Calculated properties

When a neutral Al-on-Ga antisite defect in AlGa2As3 (Imm2, #44) (supercell size: 30 atoms, reference: pure elements) is calculated with revTPSS (remark: doubtful: it includes the strain energy of another functional's geometry), the formation energy is -0.29 eV.
When GaIn2P2As(010) surface (Imm2, #44) (film thickness 12.3 Å) is calculated with PBEsol, the surface energy is 0.71 J/m².
We ran PBE on the neutral Ti vacancy in BaSrTi2O6 (BST 50/50) (Imm2, #44) (calculated in a cell of 30 atoms) and found that its mean outward shift of the defect site's first shell of neighbours is 0.168 Å and its largest shift of a host atom is 0.259 Å.
We ran r2SCAN on the (100) surface of LaFeSi (P4/nmm) (16.2 Å film) (remark: doubtful) and found that its density of states within about 0.2 eV of the Fermi level is 0.966 states/eV per atom.
When a neutral interstitial C atom in CuKH3 (I4/mcm, #140) (supercell size: 30 atoms, reference: pure elements) is calculated with PBE, the formation energy is 1.27 eV.
We ran PBE+D3 on the neutral In vacancy in AlInCu2Se4 (I-4, #82) (supercell size: 32 atoms, reference: pure elements) and found that its formation energy is 2.59 eV.
When a slab model of the (010) surface of Al2GaP3 (≈12-Å-thick layer, film plane {110} in the underlying cubic frame) is calculated with HSE06@PBE, the calculated smallest direct gap is 2.519 eV.
We ran SevenNet-0 (machine-learned potential) on AlBAsSb(11-20) surface (R3m, #160) (film thickness 3.9 Å) and found that its surface energy is 0.25 J/m².
We ran PBEsol on Ta3CN2(010) surface (Amm2, #38) (film thickness 13.5 Å) and found that its density of states within about 0.2 eV of the Fermi level is 0.387 states/eV per atom.
When a slab model of the (100) surface of Al2Ga2P3Cl3 (with a thickness of about 10 Å, orientation given in the ordered crystal's own axes) is calculated with PBEsol, the ionization energy is 5.51 eV.
When a slab model of the (100) surface of InBi (indium monobismuthide) (roughly 12 Å in thickness, outermost Bi sites occupied by As) is calculated with PBE, the mean distance to the nearest neighbour is 2.914 Å, the height between the outermost atoms is 9.444 Å and the distance from a replaced site to the nearest atom of the rest of the film is 2.758 Å.
We ran PET-OMat-S (machine-learned potential) on B2 iron monoaluminide and found that its volume is 11.9 Å³ per atom. Measurements on it find a volume of 12.32 Å³/atom (diffraction).
When a sheet of 3R-MoS2 (R3m) (2 layers) is calculated with r2SCAN+rVV10 (remark: doubtful), the electron affinity is 4.46 eV. As measured, MoS2 (P63/mmc) has an electron affinity of 4 eV.
When a neutral Pb interstitial in rosiaite-type lead metaantimonate (calculated in a cell of 27 atoms) is calculated with r2SCAN, the largest shift of a host atom is 1.780 Å.
When AlGaO3(11-20) surface (R3c, #161) (film thickness 9.8 Å) is calculated with HSE06@PBE, the electron affinity is 4.43 eV.
When dhcp lanthanum metal (P6_3/mmc, #194) is calculated with revPBE (remark: doubtful), the mean Fermi velocity is 2.316 10⁵ m/s.